DFT results

We ran r2SCAN on CsRbLi2Hg2S4 (Cmm2) and found that its mean electron mass is 0.58 electron masses.
When SrScPd2Al (I-4m2) is calculated with HSE06 (remark: without LO-TO splitting), the top optical phonon is 281 cm⁻¹.
When ordered Cd0.2Hg0.4Zn0.4Se (I-4m2) is calculated with HSE06, the calculated band gap is 0.97 eV.
When B4ScW2 (Immm) is calculated with PBEsol, the volume is 9.9 Å³ per atom.
When Cs6AgAu3I2 (I4mm) is calculated with r2SCAN, the mean electronic relative permittivity is 4.477 and the long-wavelength refractive index (mean over directions) is 2.116.
When C2KNaPd (P3m1) is calculated with EV93, the calculated band gap is 1.37 eV.
When Cd2SeTe (P3m1) is calculated with PET-MAD-S 1.6 (machine-learned potential), the mean lattice thermal conductivity at 300 K is 3.150 W/(m K), the lattice thermal conductivity across the c axis at 300 K is 3.177 W/(m K), the lattice thermal conductivity along the c axis at 300 K is 3.095 W/(m K) and the mean lattice thermal conductivity at 300 K with a single isotope of each element is 3.189 W/(m K).
We ran LDA on HgCPN (P21/m) (remark: doubtful: it includes the strain energy of another functional's geometry) and found that its energy of mixing from HgCN2 and HgCP2 in the P21/c structure is -162.3 meV/atom.
When PtRhTi (P63/mmc) is calculated with PBEsol, the resistivity at 300 K is 43.1 μΩ cm.
We ran PBEsol on CsLi2P (Pmmn) and found that its elastic Debye temperature is 234.5 K.
When Cu3Se2TaTe2 (Cmm2) is calculated with r2SCAN, the energy of formation is -0.46 eV per atom.
When AlC2Ti (P3m1) (on the lattice of WAlC2) is calculated with LAK, the net moment is 0.25 μB per atom.
We ran r2SCAN on ferroelectric orthorhombic HfO2 (-1% uniaxial strain along [010]) and found that its longest distance from Hf to its first shell of neighbours is 2.234 Å and its mean transverse strain is 0.283 %.
When BeCd2S2Se (Imm2) is calculated with PBEsol+D3(BJ), the mean electron mass is 0.17 electron masses.
When BiGeSeTe2 (C2) (+0.5% biaxial strain in the (001) plane) is calculated with LDA, the volume is 30.3 Å³ per atom.
When ordered GaSe0.5S0.5 (R3m) (-0.5% uniaxial strain along [1-100]) is calculated with SevenNet-l3i5+D3(BJ) (machine-learned potential), the energy relative to the unstrained cell is 0.131 meV/atom and the uniaxial stress, positive in tension is -0.369 GPa.
When GaMgN (P4/nmm) is calculated with r2SCAN, the lattice constant a is 3.175 Å, the lattice constant c is 7.446 Å, the density is 4.780 g/cm³, the mean distance to the nearest neighbour is 1.949 Å and the mean distance from N to its nearest neighbour is 1.855 Å.
When S2Te2TiW (P-6m2) (+2% uniaxial strain along [11-20]) is calculated with optPBE-vdW, the largest spin moment on one atom is 0.111 μB, the energy relative to the unstrained cell is 3.366 meV/atom and the uniaxial stress, positive in tension is 2.280 GPa.
We ran r2SCAN on Mg5Sn2Ti (C222) (on the lattice of Mg5TiAl2) and found that its lowest optical phonon at the zone centre (negative if imaginary) is 84.30 cm⁻¹.
We ran r2SCAN+rVV10 on MoP (Cmcm) and found that its volume is 13.9 Å³ per atom. Measurements on MoP (P-6m2) find a volume of 14.35 Å³/atom (diffraction).
When NiAs-type STi is calculated with vdW-DF3-opt1 (remark: doubtful: the average over energy may be far from the value at the Fermi level itself, and can even change the other way), the density of states within about 0.2 eV of the Fermi level is 0.589 states/eV per atom.
We ran r2SCAN on ordered Mg0.75Cd0.25O (R-3m) (remark: doubtful) and found that its hole mass (harmonic mean over directions) is 0.996 m_e.
We ran PBEsol on BeHgS2 (Cm) and found that its energy of formation is -0.60 eV per atom.
We ran HSE06 on AsBr3Cl3MgRb (P1) and found that its energy of formation is -1.33 eV per atom.
When BrIPb (P21/m) (-2% biaxial strain in the (100) plane) is calculated with r2SCAN+rVV10, the lattice constant a is 7.487 Å, the lattice constant b is 4.394 Å, the lattice constant c is 7.597 Å, the density is 5.913 g/cm³, the mean distance to the nearest neighbour is 3.090 Å and the shortest distance from Pb to its first shell of neighbours is 3.037 Å.
We ran r2SCAN on N2ScZr (R-3m) and found that its resistivity times mean free path, ρλ (in the basal plane) is 10.33 10⁻¹⁶ Ω m² and its resistivity times mean free path, ρλ (along c) is 10.64 10⁻¹⁶ Ω m².
When CoGa2LaZn (I-4m2) is calculated with HSE06, the transverse speed of sound in a polycrystal is 2.870 km/s and the elastic Debye temperature is 351.2 K.
When InRb2Sr (P4/mmm) is calculated with HISS+SOC, the calculated band gap is 0.00 eV.
When fcc Au (-0.75% uniaxial strain along [111]) is calculated with LDA, the density of states within about 0.2 eV of the Fermi level is 0.292 states/eV per atom, the mean Fermi velocity is 13.19 10⁵ m/s, the Drude plasma energy (mean over directions) is 8.818 eV, the Drude plasma energy (in the basal plane) is 8.821 eV, the Drude plasma energy (along c) is 8.811 eV and the resistivity times mean free path, ρλ (mean over directions) is 8.473 10⁻¹⁶ Ω m². Experimentally, unstrained Au (Fm-3m) has a plasma energy of 8.9 eV (Drude fit with constant interband permittivity), a plasma energy of 8.6 eV (Drude model) and a plasma energy of 8.89 eV (Drude fit to optical data).
We ran MACE-MPA-0 (machine-learned potential) on CuGe2Zr (P4/nmm) and found that its volume is 16.8 Å³ per atom.
We ran GW (G₀W₀@PBEsol) on AlCd3O6Sc (R3m) (on the lattice of ScZn3AlO6) and found that its calculated smallest direct gap is 2.393 eV.
When rhombohedral Al4C3 (-0.5% uniaxial strain along [1-100]) is calculated with DSH, the calculated band gap is 2.27 eV. In experiments on unstrained Al4C3 (R-3m), the band gap is 3.0 eV (approximate value).